With r2SCAN, we obtain for GaNaP [C2/m] a net spin moment of 0.00 μ_B/atom. Calculations on GaMg2AsN4 [Pmn2_1] with a calculation of effective masses (r²SCAN on HSE06's structure, without spin-orbit coupling) (remark: or more) yield a hole effective mass in the heaviest direction of 50 m₀. Calculations on HgAg2SiTe4 [I-42m] with r²SCAN+rVV10 yield an average volume per atom of 31.0 Å3/atom. Calculations on C15 W2Zr with r2SCAN yield an elongation of the equilibrium crystal shape of 1, a flatness of the equilibrium crystal habit of 1, an average surface energy γ_avg of the Wulff particle of 3.16 J/m^2, an E_form (5 nm NP) of 0.312 eV per atom and a sphericity of the Wulff shape of 0.98. Calculations on BeZnSi2N4 [Pc] with evGW0 yield a theoretical Eg of 6.78 eV. Calculations on ZrMo2O8 [P-3m1] with rev-vdW-DF2 yield an average volume per atom of 16.5 Å3/atom. In experiments on ZrMo2O8 (C2/c), the volume is 13.00 Å³/atom (diffraction). Calculations on Ni6NdGe4 (0001) [P-6m2] (spin polarization neglected) with r2SCAN yield a surface formation energy of 1.58 J/m^2. Calculations on Cu3V2Sb4 (11-20) [P6_3/mmc] with r2SCAN yield a r2SCAN-calculated hydrogen adsorption energy ΔE_H of -0.278 eV.